{"formula": "Na3PS4", "sg": "I-43m, No. 217", "case": "ε_[111] = +3%, uniaxial", "xc": "HSE06@PBE", "calculated band gap E_g [eV]": 3.3, "measured": "unstrained Na3PS4 (P-421c): band gap 4.05 eV (powder, UV-vis diffuse reflectance)"}
{"formula": "WNbS3Se", "sg": "P3m1, No. 156", "xc": "PBE+D3(BJ)", "ρ [g/cm³]": 6.720, "average nearest-neighbor distance [angstrom]": 2.458, "lattice parameter a [angstrom]": 3.260, "c lattice constant [angstrom]": 12.13, "mean Nb-site bond distance (CN = 6) [angstrom]": 2.458}
{"formula": "Hg3S2Se", "sg": "P-3m1, No. 164", "xc": "PET-OMAD-S (machine-learned potential)", "lowest optical phonon frequency at Γ (imaginary shown as negative) [cm-1]": -92.16}
{"formula": "Mg3SSeTe", "sg": "P3m1, No. 156", "case": "ε_[11-20] = +1%, uniaxial", "xc": "r2SCAN+rVV10", "calculated band gap E_g [eV]": 1.9}
{"formula": "ScAlO3", "sg": "Cc", "xc": "WC", "hole conductivity effective mass (directional harmonic mean) [m0]": 2.747}
{"formula": "CuPt", "sg": "P3m1, No. 156", "case": "(0001) plane strained biaxially by +1.5%", "xc": "r2SCAN", "mean density of states in a window of roughly ±0.2 eV centred on E_F [states/eV per atom]": 0.540, "elastic strain energy [meV atom⁻¹]": 6.952, "average of the two in-plane principal stresses (tension taken as positive) [GPa]": 5.406}
{"formula": "ordered InP0.375As0.625", "sg": "Pm, No. 6", "case": "Pm ordering, 46% unlike pairs", "xc": "r2SCAN", "hole conductivity effective mass (directional harmonic mean) [m0]": 0.080, "ΔE relative to the Amm2 ordered structure (42% unlike pairs) [meV atom⁻¹]": -0.512}
{"formula": "TiSnTaS6", "case": "sheet", "xc": "PBEsol", "mean density of states in a window of roughly ±0.2 eV centred on E_F [states/eV per atom]": 0.194}
{"formula": "cubic AlLaO3", "case": "+2.25% shear, axes [001] and [110]", "xc": "PET-MAD-S 1.6 (machine-learned potential)", "elastic strain energy [meV atom⁻¹]": 2.876, "shearing stress [GPa]": 3.751}
{"formula": "ZnCdSSe", "sg": "Pmm2, No. 25", "case": "under an applied pressure of 0.5 GPa", "xc": "HSE06@PBE", "calculated E_g^dir [eV]": 1.960, "measured": "Cd0.5Zn0.5S0.5Se0.5 (wurtzite, P63mc): band gap 2.43 eV (film, 300 K, optical transmission)"}
{"formula": "Cd3SeTe2", "sg": "P-3m1, No. 164", "case": "under an applied pressure of 1.5 GPa", "xc": "PBE", "remark": "doubtful", "mean density of states in a window of roughly ±0.2 eV centred on E_F [states/eV per atom]": 0.345}
{"formula": "rock-salt KBr", "sg": "Fm-3m", "xc": "PBE", "static dielectric constant": 6, "measured": "static permittivity 4.78 (298 K, at 2 MHz)"}
{"formula": "Sn2CuAu", "sg": "P-3m1, No. 164", "xc": "PET-OMat-S (machine-learned potential)", "remark": "without LO-TO splitting", "ω_max(Γ) [cm-1]": 201}
{"formula": "In2Ga5P7", "sg": "R3m", "xc": "PET-OMat-S (machine-learned potential)", "cell volume per atom [Å3/atom]": 22}
{"formula": "Zn3SnO4", "sg": "P3m1, No. 156", "xc": "LDA", "cell volume per atom [Å3/atom]": 13}
{"formula": "Li2CuS2", "sg": "I-4", "xc": "PBE+D3(BJ)", "remark": "doubtful: it includes the strain energy of another functional's geometry", "ΔE relative to the P-4m2 ordered structure (67% unlike pairs) [meV atom⁻¹]": 34.36}
{"formula": "Al4Ti8CN3", "sg": "P-3m1, No. 164", "xc": "PBE", "cell volume per atom [Å3/atom]": 13}
{"formula": "AlSe", "case": "sheet, -0.75% uniaxial strain along a shortest lattice vector", "xc": "LDA", "hole conductivity effective mass (directional harmonic mean) [m0]": 0.736, "elastic strain energy [meV atom⁻¹]": 0.373, "uniaxial stress as force per unit width (positive for tension) [N/m]": -0.352}
{"formula": "Sr2PbSnO6", "sg": "P4/mmm", "xc": "PBE", "remark": "doubtful", "mean density of states in a window of roughly ±0.2 eV centred on E_F [states/eV per atom]": 0.017}
{"formula": "IrNiSi2", "sg": "Pmn21", "case": "+0.75% shear strain between [100] and [001]", "xc": "PBEsol", "mean density of states in a window of roughly ±0.2 eV centred on E_F [states/eV per atom]": 0.174, "elastic strain energy [meV atom⁻¹]": 0.275, "shearing stress [GPa]": 0.890}
{"formula": "Fe", "sg": "Fm-3m, No. 225", "xc": "EAM (force field)", "cell volume per atom [Å3/atom]": 12, "measured": "Fe (Im-3m): volume 11.78 Å³/atom (298 K, diffraction)"}
{"formula": "Zn2CdTe3", "sg": "C2221, No. 20", "case": "biaxially strained by +2.25% in the (100) plane, cell otherwise fixed", "xc": "revPBE+D3", "average electron effective mass [m0]": 0.08}
{"formula": "Cs2Pb2Cl3I3", "sg": "P-4m2", "case": "at 6 GPa", "xc": "HSE06", "calculated band gap E_g [eV]": 2.1}
{"formula": "Sr2GeCrO6", "sg": "P-3m1, No. 164", "xc": "BLYP", "total magnetic moment per atom [μ_B/atom]": 0.2}
{"formula": "TaBiSe4", "sg": "Cmmm, No. 65", "xc": "r2SCAN+rVV10", "remark": "doubtful: it includes the strain energy of another functional's geometry", "heat of formation [eV per atom]": -0.4}
{"formula": "CoRuMo2", "sg": "P4/mmm, No. 123", "case": "at the lattice parameters of Ta2RuCo", "xc": "PBEsol", "remark": "doubtful", "total magnetic moment per atom [μ_B/atom]": 0.5}
{"formula": "Ni3Sb2O7", "sg": "Cmc21, No. 36", "xc": "PBE+U", "heat of formation [eV per atom]": -1.4}
{"formula": "ordered Zr0.5Ti0.5O2", "sg": "Cmmm, No. 65", "case": "ε_[001] = -0.75%, uniaxial", "xc": "PET-MAD-S 1.6+D3(BJ) (machine-learned potential)", "remark": "without LO-TO splitting", "ω_max(Γ) [cm-1]": 802, "measured": "unstrained Zr0.5Ti0.5O2 (zirconium titanate, Zr/Ti disordered, Pbcn): highest zone-centre phonon 790 cm⁻¹ (powder, Raman spectroscopy)"}
{"formula": "GaInB2N4", "sg": "R3m, No. 160", "xc": "PBE", "ρ [g/cm³]": 5.617, "average nearest-neighbor distance [angstrom]": 1.700, "lattice parameter a [angstrom]": 2.986, "c lattice constant [angstrom]": 30.12, "mean B-site bond distance (CN = 4) [angstrom]": 1.727}
{"formula": "AgCs2SbI6", "sg": "P4/mmm, No. 123", "xc": "PBE+D3", "compression modulus [GPa]": 19}
{"formula": "NbWS2Te2", "case": "two-dimensional structure", "xc": "LDA", "remark": "doubtful", "workfunction [eV]": 5.0}
{"formula": "BaLi2I4", "sg": "P-42m, No. 111", "xc": "PBEsol", "remark": "without LO-TO splitting", "ω_max(Γ) [cm-1]": 313}